{"compound": "CsSc₂₂C₁₇", "space_group": "P1̄, no. 2", "method": "a learned potential, on a structure that the potential relaxed and DFT didn't", "mean atomic volume of the structure optimised with a machine-learned potential and not with DFT [Å^3/atom]": 15.46, "energy of formation ΔEf from a machine-learned interatomic potential at the geometry optimized with that potential rather than DFT [eV per atom]": -0.504, "ΔE_MLIP vs. competing phases (MLIP-relaxed, not DFT-relaxed) [meV/atom]": 119}
{"compound": "LaO (0001)", "space_group": "P3̄m1, no. 164", "method": "r2SCAN meta-GGA", "surface energy [J/m²]": 0.5}
{"compound": "kesterite-type Li₂CuPS₄", "system": "Ni substitutional on Cu (Ni(Cu))", "method": "r2SCAN, against HSE06's band edges", "donor depth below Ec [eV]": 2.28, "EA − EV [eV]": 2.24, "deepest defect level measured from the nearest band edge [eV]": 1.10, "acceptor-related emission peak energy [eV]": 1.95, "classical energy barrier to non-radiative capture at the defect [eV]": 3.19}
{"compound": "CsAg₂VSe₃S", "space_group": "C2, no. 5", "method": "r2SCAN meta-GGA", "ΔEf [eV per atom]": -0.7}
{"compound": "ScInAl2O6", "space_group": "Pna21", "method": "r2SCAN meta-GGA", "B0 [GPa]": 166}
{"compound": "WSi₂N₄", "space_group": "P6₃/mmc, no. 194", "method": "HSE06 hybrid DFT", "calculated band gap [eV]": 3.0}
{"compound": "Li₂TeS₃", "space_group": "P2₁/c, no. 14", "method": "HSE06 hybrid DFT", "calculated Eg (direct) [eV]": 1.84, "calculated energy gap including spin-orbit interaction [eV]": 1.78, "observed": "band gap 1.95 eV (powder, diffuse reflectance), optical gap 1.95 eV (at an unstated temperature, from the optical absorption spectrum)"}
{"compound": "SnGe₃Se₄", "space_group": "Pm, no. 6", "method": "HSE06 hybrid DFT", "calculated Eg (direct) [eV]": 1.41, "calculated energy gap including spin-orbit interaction [eV]": 1.14}